Computed values

According to r²SCAN, a free-standing 2D crystal of ScSbSe3 (biaxially strained in plane by +0.8%) has an average electron effective mass of 0.26 m₀.
At the HSE level, AlGaPt2Zr2 (P-6m2, no. 187) ([1-100], [0001] shear strain component = +6.75%) shows a computed bandgap energy of 0.00 eV.
According to TM, AlCdCl5 (Immm, no. 71) has a computed Eg (direct) of 2.086 eV.
At the HSE06+D3 level, C8H4As2 (P2_1/c, no. 14) shows a computed bandgap energy of 2.30 eV.
At the vdW-DF level, MnFe2Pd2Ni7 (Pmm2) shows a DOS near EF (about ±0.4 eV) of 0.804 states/eV per atom, a spin polarisation of the electronic states near the Fermi level of -44.90 % and a maximum spin magnetic moment on a single atom of 3.445 Bohr magnetons.
At the r²SCAN level, CdUO4 (R-3m, no. 166) shows a lowest ω_opt(Γ) (< 0 if imaginary) of 94.28 cm⁻¹, a direction-averaged optical dielectric constant of 6.386, a long-wavelength refractive index n∞ averaged over polarisation directions of 2.527 and an extraordinary minus ordinary refractive index of -0.207.
According to HSE, CuNd2O4 (I4/mmm, no. 139) has a net spin moment of 0.81 μB per atom.
At the r²SCAN level, InHgPdPt (Pmmm, no. 47) (at p = 16 GPa) shows a density ρ of 15.83 g cm⁻³, an average nearest-neighbor distance ⟨dNN⟩ of 2.789 Å, a minimum first-shell distance around Pt of 2.789 Å and a ΔV/V0 of -8.215 %.
At the SCAN+rVV10 level, RuLaNaH6 (F-43m, no. 216) shows a volume per atom of 10.6 Å³ per atom.
According to SCAN, ZrSnBr6 (C2/m, no. 12) (remark: doubtful) has a mh* (harmonic average over directions) of 0.431 m₀.
According to r²SCAN, LaYRh2In4 (C2/m) (at 3 GPa) has a volume per atom of 21.8 Å³ per atom.
According to PET-OMat-S (machine-learned potential), Y3Mn4Ge4 (Immm) has a ΔEf of -0.51 eV/atom.
According to optPBE-vdW, Ti3Te2Se (R32, no. 155) has a ΔEf of -0.74 eV/atom.
According to OFR2, NiSc5Mg4 (P4/mmm, no. 123) (+1% uniaxial deformation along [001]) has a DOS near EF (about ±0.2 eV) of 0.944 states/eV per atom.
According to GGA-PBEsol, Ag8Co (I4/mmm, no. 139) has a DOS near EF (about ±0.2 eV) of 0.602 states/eV per atom, a spin polarisation of the electronic states near the Fermi level of -55.74 % and a maximum spin magnetic moment on a single atom of 1.682 Bohr magnetons.
At the HSE06+D3 level, WSBr4 (P-1) (at 2 GPa) shows a volume per atom of 27.0 Å³ per atom. When WSBr4 (P21/c) at ambient pressure is measured, the volume is 29.21 Å³/atom (diffraction).